Ge1 Te1 Zr1 (P4/nmm, no. 129) / r2SCAN+rVV10 / volume: 23 Å³/atom [measured: volume = 21.42 Å³/atom (diffraction)]
ordered Sc0.5In0.5N (Pna21, no. 33) / HSE06 / calculated least direct gap: 3.35 eV
neptunium tungsten boride NpWB4 (Pbam, no. 55) / r²SCAN / formation energy: -0.5 eV/atom
SrNi6 (P-31m) / PBEsol (remark: the magnetic order is undecided) / magnetic moment: 0.4 μB/atom
SrBiO2Br (I4mm) / PBE / magnetic moment: 0.0 μB/atom
chalcopyrite MgSiN2 (I-42d) / an optimally tuned hybrid (PBE-based) / calculated excess of the least direct gap over the band gap, by the optimally tuned hybrid: 0.22 eV / tuned share of exact exchange at short range: 27.8 % / spread of the Wannier function that it's tuned on: 1.34 Å²
Cs2PtI6 (cesium platinum iodide) (Fm-3m, no. 225), element: Cs / a learned potential, harmonic, on a structure that the potential relaxed and DFT didn't / lowest optical phonon at Γ (negative if imaginary) by a learned potential: 30 cm⁻¹ / highest phonon at Γ without the LO shift by a learned potential: 190 cm⁻¹ / lowest phonon among the waves that double the cell (negative if imaginary) by a learned potential: 21 cm⁻¹ / most imaginary phonon (negative, or 0 if there is none) by a learned potential: 0 cm⁻¹ / top of the phonon spectrum by a learned potential: 191 cm⁻¹ / mean phonon frequency by a learned potential: 82 cm⁻¹ [measured: highest zone-centre phonon = 180 cm⁻¹ (powder, far-infrared ATR-FTIR)]
ordered Cs0.625Na0.375Br (Pmmm, no. 47) / r2SCAN+rVV10 / magnetic moment: 0.0 μB/atom
Cs3TlTeS (P-1) / optB86b-vdW / formation energy: -0.9 eV/atom
ZnAl2Se4 (zinc aluminum selenide) (Fd-3m, no. 227) / PBE / magnetic moment: 0.0 μB/atom
Ag2TeI6 (Fdd2) / r²SCAN / calculated band gap: 1.6 eV
Cs2 O3 S2 Si2 (Cmc21, no. 36) / r2SCAN+rVV10 / formation energy: -2.3 eV/atom